Calculated properties

Ba2SrAl2As4 (space group C2/m) by DFT (r2SCAN) (remark: without LO-TO splitting) → highest optical phonon frequency at Γ 374 cm^-1
tetragonal LiCu2VSe4 (space group P-42m) by DFT (PBEsol) → bulk modulus 24 GPa
trigonal SbAuNiSn (space group P3m1) by MACE-MPA-0 (machine-learned potential) → lowest zone-centre optic mode frequency (negative when imaginary) 71.41 cm^-1
Mg2Hf2As3P (space group Pm) by PET-OMat-S (machine-learned potential) → formation energy from the elements -0.8 eV atom⁻¹
cubic ordered Mg0.25Cd0.75O (space group P-43m), uniaxial strain ∥ [110]: -1.5% by hybrid DFT (HSE06) → calculated band gap Eg 1.8 eV
orthorhombic Ta2O5 (space group Cmmm), Cmmm symmetry prior to relaxation by DFT (LDA) → calculated band gap Eg 2.1 eV [experiment: Ta2O5 (phase not stated): band gap = 4.2 eV (300 K)]
TiNbB4 (space group Pmmm), 1 + 1 superlattice by DFT (r2SCAN) → room-temperature resistivity 6 μΩ cm
hcp Fe (space group P63/mmc), shear strain of +2.25% between the [0001] and [1-100] directions by vdW-DF-cx → lowest zone-centre optic mode frequency (negative when imaginary) 241.7 cm^-1
tetragonal TlGaS2 (space group I4/mcm) by PET-OMAD-S (machine-learned potential) → C44 5.48 GPa, Poisson's ratio (Voigt–Reuss–Hill average) 0.303, polycrystalline P-wave velocity 2.853 km s⁻¹, transverse acoustic velocity vT in polycrystalline form 1.517 km s⁻¹, θD^el 173.9 K
cubic IrPdCuGa (space group F-43m), under 10 GPa pressure by optPBE-vdW → lowest zone-centre optic mode frequency (negative when imaginary) 154.3 cm^-1
monoclinic Mg4Ag5PdSn2 (space group Cm) by BEEF-vdW (remark: doubtful: it includes the strain energy of another functional's geometry) → enthalpy of mixing ΔH_mix from the P-3m1 end members Mg2Pd3Sn and Mg2Ag3Sn -7.549 meV per atom
monoclinic ordered Si0.75Ge0.25O2 (space group C2) by PET-OMAD-S (machine-learned potential) → transverse acoustic velocity vT in polycrystalline form 3.535 km s⁻¹, θD^el 460.9 K
hexagonal Ti6BSi2 (space group P-62m) by DFT (PBEsol) → mean atomic volume 14 Å³/atom [experiment: volume = 14.86 Å³/atom (diffraction)]
ZrTaW2Ge2 (space group P4mm) by hybrid DFT (HSE06) → lowest zone-centre optic mode frequency (negative when imaginary) 86.06 cm^-1
monoclinic Mg3Pd6Ag2Au (space group C2/m), biaxial ε∥ = -0.8%, (001) plane by EAM (force field) (remark: doubtful: it relaxed to a cell whose proportions differ from the given one's by over 8%) → lowest zone-centre optic mode frequency (negative when imaginary) 54.35 cm^-1
rhombohedral Ir2O3 (space group R-3c) by SCAN+rVV10 → electron effective mass 2.87 m₀